First-principles data

## NiB (Cmcm, no. 63)
DFT (r2SCAN) results
formation energy: -0.2 eV/atom
observed: formation enthalpy -46.4 kJ/mol, or -0.24 eV/atom (orthorhombic, 298 K)

## Ca3AsN (Im-3, no. 204)
DFT (r2SCAN) results
formation energy: -1.3 eV/atom

## V3GaB5 (P-3m1, no. 164)
DFT (r2SCAN) results
formation energy: -0.7 eV/atom

## YRhCu4 (F-43m, no. 216)
DFT (r2SCAN) results
formation energy: -0.3 eV/atom

## Rb3YV2O8 (P-3m1, no. 164)
DFT (r2SCAN) results
formation energy: -2.8 eV/atom

## Ba2TeO5 (Pnma, no. 62), treated as non-magnetic
DFT (r2SCAN) results
formation energy: -2.3 eV/atom

## NiAs-type VP
DFT (r2SCAN) results
formation energy: -0.9 eV/atom
observed: formation enthalpy -255.2 kJ/mol, or -1.322 eV/atom (298 K)

## Na3LuBr6 (P21/c)
r2SCAN+rVV10 results
formation energy: -1.9 eV/atom

## Ba2OI2 (Ibam, no. 72)
r2SCAN+rVV10 results
formation energy: -2.5 eV/atom

## InCl (P4/nmm, no. 129)
r2SCAN+rVV10 results
formation energy: -1.0 eV/atom
observed: InCl (P213): formation enthalpy -186 kJ/mol (298 K)

## Th3In2Po3 (P4/mmm, no. 123)
DFT (r2SCAN) results
formation energy: -0.7 eV/atom

## EuFeF6 (R-3)
DFT (r2SCAN) results
formation energy: -3.2 eV/atom

## Cs2Pd2Pt (P-3m1, no. 164)
DFT (r2SCAN) results
formation energy: -0.1 eV/atom

## CsTi3S6 (P-31m)
DFT-PBE results
formation energy: -1.4 eV/atom

## FeAl (P4/mmm, no. 123)
DFT (r2SCAN) results
formation energy: -0.2 eV/atom
observed: FeAl (Pm-3m): formation enthalpy -50 kJ/mol (thermochemical measurement)

## KBa2VO5 (Cc, no. 9)
DFT (r2SCAN) results
formation energy: -2.8 eV/atom

## CoNi2Al3 (P-3m1, no. 164)
DFT (r2SCAN) results
formation energy: -0.6 eV/atom

## ZrGa3 (I4/mmm)
DFT (r2SCAN) results
formation energy: -0.5 eV/atom

## K2Ca(CN2)2 (P-4)
hybrid DFT (HSE06) results
formation energy: -0.5 eV/atom

## Ag2ZnI4 (Fddd)
r2SCAN+D4 results
formation energy: -0.4 eV/atom

## half-Heusler ZrNiSn (F-43m)
r2SCAN+rVV10 results
formation energy: -0.8 eV/atom

## AcInGe (P3m1)
DFT (r2SCAN) results
formation energy: -0.7 eV/atom

## Sc2CBr2 (R-3m)
r2SCAN+rVV10 results
formation energy: -1.5 eV/atom

## ThTeS (P213, no. 198)
r2SCAN+rVV10 results
formation energy: -1.8 eV/atom

## TbAl3 (R-3m, no. 166)
DFT (r2SCAN) results
formation energy: -0.5 eV/atom

## Ag2BaO4 (I41/amd, no. 141)
DFT (r2SCAN) results
formation energy: -1.0 eV/atom

## LaNi2Si2 (I4/mmm, no. 139)
r2SCAN+rVV10 results
formation energy: -0.8 eV/atom

## MnBrCl (C2/m, no. 12)
r2SCAN+rVV10 results
formation energy: -1.4 eV/atom

## TaFeP (Pnma, no. 62)
DFT (r2SCAN) results
formation energy: -0.7 eV/atom

## CsCl-type YAu
DFT-PBE results
formation energy: -0.9 eV/atom

## VIrGe (Pnma, no. 62)
DFT (r2SCAN) results
formation energy: -0.5 eV/atom

## calcite-type AlBO3
DFT (r2SCAN) results
formation energy: -3.0 eV/atom